Within PET-OMat-S (machine-learned potential), Mn2P [P63/mmc] is found to have an atomic volume of 11.8 Å³/atom. In the lab, Mn2P (P-62m) shows a volume of 12.26 Å³/atom (diffraction).
C2N2Te4 [P2_1/c] was studied in rVV10, where its atomic volume equals 29.0 Å³/atom.
TaMo3 [Immm] (uniaxially strained by -1% along [001]) was studied in r2SCAN meta-GGA, where its atomic volume equals 16.1 Å³/atom.
Ru2Sb3 [R-3c] was studied in HSE06 hybrid DFT, where its atomic volume equals 21.2 Å³/atom.
Within r2SCAN meta-GGA, MoRhCu4 [F-43m] is found to have an atomic volume of 12.4 Å³/atom.
Mg2Cd3AgCu2 [C222] was studied in SevenNet-l3i5 (machine-learned potential), where its atomic volume equals 17.9 Å³/atom.
RbIBr2 [R-3m] was studied in PET-OMat-S (machine-learned potential), where its atomic volume equals 57.0 Å³/atom.
Zr3Pd4In2 [P-3m1] (P = 9 GPa) was studied in r2SCAN meta-GGA, where its atomic volume equals 17.3 Å³/atom.
Zr4AsSe5 [C2/m] (+2.4% biaxial strain parallel to (001)) was studied in DFT (PBEsol), where its atomic volume equals 23.5 Å³/atom.
Ir2RhCu21 [P2/m] was studied in HSE12, where its atomic volume equals 12.3 Å³/atom.
Within r2SCAN meta-GGA, cubic antiperovskite Ca3SnO (uniaxially strained by +0.75% along [111]) is found to have an atomic volume of 22.6 Å³/atom. As measured, unstrained Ca3SnO (Pm-3m) has a volume of 22.59 Å³/atom (diffraction).
IrTi7 [Fm-3m] was studied in SevenNet-l3i5 (machine-learned potential), where its atomic volume equals 16.7 Å³/atom.